* AlBiO6Ti2 (#123), at 7.5 GPa: r²SCAN volume 11.5 Å³ per atom
* InTe, sheet: GGA-PBEsol (remark: doubtful) conduction-band effective mass 0.14 mₑ
* Al3As2GaSb2 (#160): GGA-PBEsol crystal density 4.360 g/cm³, average nearest-neighbour interatomic distance 2.514 angstrom, cell parameter a 4.183 angstrom, lattice parameter c 41.02 angstrom, mean bond length between the Sb site and its 4 nearest neighbours 2.617 angstrom
* CoI4Ni (#12), (100)-plane biaxial strain: +1%: vdW-DF-C09 theoretical energy gap 0.00 eV
* Mo2Al3 (I4/mmm): r²SCAN D(E) averaged from about 0.2 eV below to about 0.2 eV above EF 0.455 states/eV per atom
* NbWCo6 (P-6m2), +2.4% biaxial strain in the (0001) plane: GGA-PBEsol cell parameter a 5.188 angstrom, lattice parameter c 4.002 angstrom, crystal density 11.22 g/cm³, average nearest-neighbour interatomic distance 2.474 angstrom, shortest Nb nearest-neighbour distance 2.552 angstrom, distance from Nb to its farthest first-shell neighbor 2.595 angstrom
* L12 AuCu3 (#221): PW91 frequency of the lowest Γ-point optical mode (negative values denote imaginary frequencies) 127.7 cm^-1
* α-GeTe (#160), +1.2% uniaxial strain parallel to [0001]: PET-MAD-S 1.6 (machine-learned potential) (remark: without LO-TO splitting) highest-frequency Γ mode without LO–TO splitting 150 cm^-1 [experiment: unstrained GeTe (rhombohedral, R3m): highest zone-centre phonon 122 cm⁻¹ (A1 mode, Raman)]
* Ge3Si2Sn (#8), Cm ordering, 44% unlike pairs: RPBE volume 25.2 Å³ per atom
* TlYTe2 (I4/mcm): GGA-PBEsol conduction-band effective mass 0.25 mₑ
* HfSe4Sn, 2D sheet: GGA-PBEsol vacuum work function 5.76 eV
* S5TaV (#107): PET-OMat-S (machine-learned potential) frequency of the lowest Γ-point optical mode (negative values denote imaginary frequencies) -107.2 cm^-1
* GeO6Si2 (#5), +0.8% uniaxial strain parallel to [001]: GGA-PBEsol (remark: doubtful) hole conductivity effective mass (directional harmonic mean) 3.485 mₑ
* Co2Fe3Mn (#65): GGA-PBE crystal density 8.216 g/cm³, average nearest-neighbour interatomic distance 2.457 angstrom, cell parameter a 4.037 angstrom, lattice constant b 12.10 angstrom, lattice parameter c 2.817 angstrom, mean bond length between the Mn site and its 14 nearest neighbours 2.625 angstrom
* CuNi (#12), shear strain of +3.6% between the [001] and [010] directions: GGA-PBEsol D(E) averaged from about 0.2 eV below to about 0.2 eV above EF 1.102 states/eV per atom, average band velocity magnitude at EF 2.368 10⁵ m/s, spin polarization near the Fermi level -51.23 %, maximum local spin moment 0.283 μ_B
* Cr2O6RbY (#123), FM ordering: GGA-PBE theoretical energy gap 0.00 eV
* 3C-SiC (F-43m): GGA-PBEsol cell parameter a 4.359 angstrom, crystal density 3.215 g/cm³, average nearest-neighbour interatomic distance 1.888 angstrom, smallest separation between any silicon atom and another atom 1.888 angstrom [experiment: a = 4.36 Å (3C, 300 K), density 3.17 g/cm³ (zincblende, 300 K)]
* Nb2O5 (#139): GGA-PBE crystal density 3.294 g/cm³, average nearest-neighbour interatomic distance 1.918 angstrom, cell parameter a 5.270 angstrom, lattice parameter c 9.648 angstrom, mean bond length between the Nb site and its 5 nearest neighbours 1.926 angstrom [experiment: Nb2O5 (phase not stated): density 4.47 g/cm³]
* GeO4Si (#5): GGA-PBE theoretical smallest valence-to-conduction band gap at the same k-point 4.358 eV
* 1T-IrTe2: GGA-PBE volume 25.1 Å³ per atom [experiment: IrTe2 (C2): volume 23.77 Å³/atom (100 K, diffraction)]
* wurtzite BeTe (#186), (0001)-plane biaxial strain: -1.5%: GGA-PBE cell parameter a 3.931 angstrom, lattice parameter c 6.618 angstrom, crystal density 5.123 g/cm³, average nearest-neighbour interatomic distance 2.424 angstrom, shortest Te nearest-neighbour distance 2.424 angstrom, distance from Te to its farthest first-shell neighbor 2.457 angstrom [experiment: unstrained BeTe (F-43m): density 5.09 g/cm³]
* N2NbTa (#174), under uniaxial strain of -4.5% in the [0001] direction, other dimensions fixed: GGA-PBEsol D(E) averaged from about 0.4 eV below to about 0.4 eV above EF 0.114 states/eV per atom
* rock-salt NZr, at 7.5 GPa: AM05 volume 11.5 Å³ per atom [experiment: NZr (Fm-3m) at ambient pressure: volume 11.99 Å³/atom (diffraction)]
* Rh2Ru3 (#12), shear strain of +4.5% between the [001] and [010] directions: GGA-PBE average nearest-neighbour interatomic distance 2.621 angstrom, shortest Ru nearest-neighbour distance 2.592 angstrom, distance from Ru to its farthest first-shell neighbor 2.815 angstrom
* B2CoMn (#119): AM05 net magnetization 0.36 Bohr magnetons per atom [experiment: Co0.5Mn0.5B (alloy, Pnma): saturation moment per atom 0.4245 μB (VSM)]
* B3Ga2N3P2 (#8): r²SCAN average first-shell bond length around the Ga site 1.953 angstrom
* Ge3Ni3PtSi (#6), -2.4% equibiaxial strain in (001), other strain components zero: GGA-PBEsol average nearest-neighbour interatomic distance 2.315 angstrom, shortest Ge nearest-neighbour distance 2.268 angstrom, distance from Ge to its farthest first-shell neighbor 2.719 angstrom
* Ba3TaPb2O9 (P4/mmm): GGA-PBE D(E) averaged from about 0.4 eV below to about 0.4 eV above EF 0.067 states/eV per atom
* HfO9Pb3Ti2 (#99): GGA-PBE frequency of the lowest Γ-point optical mode (negative values denote imaginary frequencies) 28.00 cm^-1
* GeO8Si2Sn (#35), (001)-plane biaxial strain: -2%: r²SCAN distance from O to its farthest first-shell neighbor 2.186 angstrom, εzz (z normal to the (001) plane) 1.244 %
* InN2Sc (#123), at 3 GPa: GGA-PBE volume 12.1 Å³ per atom
* AuO2Pb (#194), -0.8% uniaxial strain parallel to [0001]: GGA-PBEsol D(E) averaged from about 0.2 eV below to about 0.2 eV above EF 0.358 states/eV per atom, strain energy per atom 0.429 meV/atom, uniaxial tensile stress (negative in compression) -0.940 GPa